Computed values

When hexagonal Laves phase TaCr2 (pressure: 15 GPa) is calculated with DFT-PBEsol, the lattice constant a is 4.755 Å, the lattice constant c is 7.832 Å, the density is 12.34 g/cm³, the mean distance to the nearest neighbour is 2.492 Å, the shortest distance from Cr to its first shell of neighbours is 2.331 Å and the longest distance from Cr to its first shell of neighbours is 2.424 Å. When TaCr2 (C14, P63/mmc) at ambient pressure is measured, the density is 11.2 g/cm³. When TaCr2 (C14, P63/mmc) at ambient pressure is measured, a = 4.925, c = 8.062 Å. We ran PBE+D3(BJ) on TaMoS4 in #164 and found that its lattice constant a is 3.227 Å, its lattice constant c is 24.02 Å, its density is 6.211 g/cm³, its mean distance to the nearest neighbour is 2.433 Å, its shortest distance from Mo to its first shell of neighbours is 2.415 Å and its longest distance from Mo to its first shell of neighbours is 2.417 Å. When CO2 in #181 is calculated with DFT-r2SCAN, the lattice constant a is 4.255 Å, the lattice constant c is 4.635 Å, the density is 3.017 g/cm³, the mean distance to the nearest neighbour is 1.387 Å and the shortest distance from C to another atom is 1.387 Å. Experimentally, CO2 (cubic, Pa-3) has a density of 1.56 g/cm³ (194 K). We ran PBE+U on Mg2NiF6 in #136 and found that its lattice constant a is 4.694 Å and its lattice constant c is 9.270 Å. We ran PBE+D3(BJ) on Ge2CO2 in I-4m2 (+0.5% biaxial strain in the (001) plane) and found that its lattice constant a is 3.146 Å, its lattice constant c is 12.31 Å, its density is 5.158 g/cm³, its mean distance to the nearest neighbour is 1.849 Å, its shortest distance from Ge to its first shell of neighbours is 1.826 Å and its longest distance from Ge to its first shell of neighbours is 1.944 Å. We ran PBE+U on Cs2LiCoF6 in P-3m1 and found that its lattice constant a is 6.371 Å and its lattice constant c is 5.091 Å. When Ba2Co3AgO6 in #69 is calculated with PBE+U, the lattice constant a is 8.548 Å, the lattice constant b is 11.48 Å and the lattice constant c is 14.79 Å. When ordered MoS0.75Te1.25 in #8 is calculated with r²SCAN+rVV10, the lattice constant a is 27.96 Å, the lattice constant b is 3.396 Å, the lattice constant c is 5.873 Å, the density is 6.809 g/cm³, the mean distance to the nearest neighbour is 2.591 Å and the β of the conventional cell is 102.1 °. We ran DFT-PBEsol on an ultrathin sheet of In5GaSe6 and found that its lattice constant a is 3.943 Å, its lattice constant b is 20.50 Å, its mean distance to the nearest neighbour is 2.590 Å, its height between the outermost atoms is 5.420 Å, its shortest distance from Ga to its first shell of neighbours is 2.470 Å and its longest distance from Ga to its first shell of neighbours is 2.614 Å. When Ga6AsN5 in #157 (biaxial ε_∥ = -1.2%, (0001) plane) is calculated with DFT-PBEsol, the lattice constant a is 5.673 Å, the lattice constant c is 5.425 Å, the density is 6.186 g/cm³, the mean distance to the nearest neighbour is 1.981 Å, the shortest distance from Ga to its first shell of neighbours is 1.920 Å and the longest distance from Ga to its first shell of neighbours is 2.016 Å. When β-Ti3Au is calculated with DFT-r2SCAN, the lattice constant a is 5.088 Å, the density is 8.588 g/cm³, the mean distance to the nearest neighbour is 2.619 Å, the shortest distance from Ti to its first shell of neighbours is 2.544 Å and the longest distance from Ti to its first shell of neighbours is 3.116 Å. Experimentally, it has a = 5.096 Å (A15, X-ray diffraction). We ran DFT-PBEsol on W6Mo in Fmmm and found that its lattice constant a is 3.149 Å, its lattice constant b is 4.450 Å, its lattice constant c is 31.22 Å, its density is 18.20 g/cm³, its mean distance to the nearest neighbour is 2.724 Å and its shortest distance from W to its first shell of neighbours is 2.721 Å. When PdNiGe2 in #11 (biaxial ε_∥ = +1%, (001) plane) is calculated with DFT-PBEsol, the lattice constant a is 5.615 Å, the lattice constant b is 3.521 Å, the lattice constant c is 5.917 Å, the density is 8.812 g/cm³, the mean distance to the nearest neighbour is 2.394 Å and the shortest distance from Ni to its first shell of neighbours is 2.331 Å. When GdWB4 in Pbam is calculated with PBE+U, the lattice constant a is 6.067 Å, the lattice constant b is 11.73 Å and the lattice constant c is 3.652 Å. When EuPt2Ge2 in #14 is calculated with PBE+U, the lattice constant a is 9.945 Å, the lattice constant b is 4.500 Å, the lattice constant c is 8.941 Å and the β of the conventional cell is 91.40 °. Experiment gives it a = 9.731, b = 4.446, c = 8.823 Å (single crystal, single-crystal X-ray diffraction, on the paper's own axes). We ran DFT-PBEsol on Pd7Se2 in #14 (biaxial ε_∥ = -3.6%, (010) plane) and found that its lattice constant a is 5.331 Å, its lattice constant b is 5.629 Å, its lattice constant c is 9.018 Å, its density is 11.10 g/cm³, its mean distance to the nearest neighbour is 2.462 Å and its shortest distance from Se to its first shell of neighbours is 2.441 Å. As measured, Pd7Se2 (P21/c) has a = 5.495, b = 5.37, c = 9.441 Å (diffraction, on the paper's own axes). We ran DFT-PBE on ordered Ba0.5Sr0.5HfO3 in #123 and found that its lattice constant a is 4.179 Å, its lattice constant c is 8.358 Å, its density is 7.710 g/cm³, its mean distance to the nearest neighbour is 2.253 Å, its shortest distance from O to its first shell of neighbours is 2.061 Å and its longest distance from O to its first shell of neighbours is 2.118 Å. We ran DFT-PBEsol on L12 TiCo3 in #221 (pressure: 8 GPa) and found that its lattice constant a is 3.497 Å, its density is 8.723 g/cm³, its mean distance to the nearest neighbour is 2.473 Å, its shortest distance from Co to its first shell of neighbours is 2.473 Å, its longest distance from Co to its first shell of neighbours is 2.473 Å and its change in volume is -4.864 %. Experiment gives TiCo3 (cubic, Pm-3m) at ambient pressure a = 3.614 Å. When SrPbTi2O6 in #121 (biaxial ε_∥ = +1.5%, (110) plane) is calculated with DFT-PBE, the lattice constant a is 5.598 Å, the lattice constant c is 8.046 Å, the density is 6.411 g/cm³, the mean distance to the nearest neighbour is 2.127 Å, the shortest distance from Ti to its first shell of neighbours is 1.960 Å and the longest distance from Ti to its first shell of neighbours is 2.011 Å. We ran DFT-PBEsol on Sr2NiMoO6 in Fm-3m and found that its lattice constant a is 7.805 Å, its density is 5.949 g/cm³ and its mean distance to the nearest neighbour is 2.087 Å. We ran DFT-r2SCAN on PbSnF4 in C2221 (-2% biaxial strain in the (010) plane) and found that its lattice constant a is 6.968 Å, its lattice constant b is 7.264 Å, its lattice constant c is 8.020 Å, its density is 6.576 g/cm³, its mean distance to the nearest neighbour is 2.195 Å and its shortest distance from Sn to its first shell of neighbours is 2.116 Å. Experimentally, unstrained PbSnF4 (tetragonal, P4/nmm) has a density of 6.57 g/cm³ (X-ray density). We ran DFT-PBE on HfVO4 in #65 (uniaxial [001] strain of -1.5%) and found that its lattice constant a is 6.622 Å, its lattice constant b is 6.686 Å, its lattice constant c is 3.074 Å, its density is 7.161 g/cm³, its mean distance to the nearest neighbour is 1.970 Å and its shortest distance from Hf to its first shell of neighbours is 2.061 Å. We ran DFT-PBEsol on Zn2Sn3O8 in #186 (biaxial ε_∥ = -1%, (0001) plane) and found that its lattice constant a is 6.205 Å, its lattice constant c is 9.411 Å, its density is 6.507 g/cm³, its mean distance to the nearest neighbour is 2.023 Å, its shortest distance from O to its first shell of neighbours is 1.991 Å and its longest distance from O to its first shell of neighbours is 2.259 Å. When PdNiSi in #156 (uniaxial [1-100] strain of +1.5%) is calculated with DFT-PBEsol, the lattice constant a is 3.983 Å, the lattice constant c is 5.561 Å, the density is 8.490 g/cm³, the mean distance to the nearest neighbour is 2.349 Å, the shortest distance from Ni to its first shell of neighbours is 2.232 Å and the longest distance from Ni to its first shell of neighbours is 2.926 Å. When PbSbAsO6 in #149 (biaxial ε_∥ = +2.4%, (0001) plane) is calculated with DFT-PBEsol, the lattice constant a is 5.275 Å, the lattice constant c is 5.276 Å, the density is 6.529 g/cm³, the mean distance to the nearest neighbour is 1.983 Å, the shortest distance from Sb to its first shell of neighbours is 2.029 Å and the longest distance from Sb to its first shell of neighbours is 2.029 Å. We ran DFT-PBEsol on Lu2CdSe4 in Fd-3m and found that its lattice constant a is 11.45 Å, its density is 6.888 g/cm³, its mean distance to the nearest neighbour is 2.674 Å, its shortest distance from Lu to its first shell of neighbours is 2.776 Å and its longest distance from Lu to its first shell of neighbours is 2.776 Å. Measurements on it find a = 11.515 Å (experimental value from ICSD) and a density of 6.76 g/cm³ (spinel, X-ray density). When W2Al in #136 (biaxial ε_∥ = +0.5%, (110) plane) is calculated with DFT-PBE, the lattice constant a is 9.608 Å, the lattice constant c is 5.039 Å, the density is 14.09 g/cm³, the mean distance to the nearest neighbour is 2.572 Å, the shortest distance from W to its first shell of neighbours is 2.504 Å and the longest distance from W to its first shell of neighbours is 3.183 Å. We ran DFT-PBEsol on LaCoAl4 in #51 (uniaxial [001] strain of -0.8%) and found that its lattice constant a is 7.638 Å, its lattice constant b is 4.034 Å, its lattice constant c is 6.869 Å, its density is 4.798 g/cm³, its mean distance to the nearest neighbour is 2.531 Å and its shortest distance from Co to its first shell of neighbours is 2.291 Å. Measurements on LaCoAl4 (Pmma) find a = 7.701, b = 4.082, c = 7.023 Å (diffraction, on the paper's own axes). Measurements on unstrained LaCoAl4 (orthorhombic, Pmma) find a density of 4.61 g/cm³. When Ni3Sn4 in #12 (pressure: 6 GPa) is calculated with DFT-PBE, the lattice constant a is 12.08 Å, the lattice constant b is 4.028 Å, the lattice constant c is 5.192 Å, the density is 8.879 g/cm³, the mean distance to the nearest neighbour is 2.569 Å and the shortest distance from Ni to its first shell of neighbours is 2.515 Å. In experiments on Ni3Sn4 (C2/m), a = 12.214, b = 4.06, c = 5.219 Å (diffraction, on the paper's own axes). In experiments on Ni3Sn4 (C2/m) at ambient pressure, the density is 8.65 g/cm³ (298 K). We ran DFT-PBE on BaSrLaRuO6 in #146 (biaxial ε_∥ = -4.5%, (0001) plane) and found that its lattice constant a is 5.832 Å, its lattice constant c is 15.85 Å, its density is 5.985 g/cm³, its mean distance to the nearest neighbour is 2.135 Å, its shortest distance from Ba to its first shell of neighbours is 2.670 Å and its longest distance from Ba to its first shell of neighbours is 3.170 Å. We ran DFT-PBEsol on ordered Hf0.5Zr0.25Ti0.25O2 in #25 (pressure: 1.5 GPa) and found that its lattice constant a is 3.514 Å, its lattice constant b is 7.047 Å, its lattice constant c is 5.141 Å, its density is 8.140 g/cm³, its mean distance to the nearest neighbour is 1.997 Å and its shortest distance from O to its first shell of neighbours is 1.925 Å. When Fe3Al7Ge3 in #194 is calculated with DFT-PBE, the lattice constant a is 7.521 Å and the lattice constant c is 7.642 Å.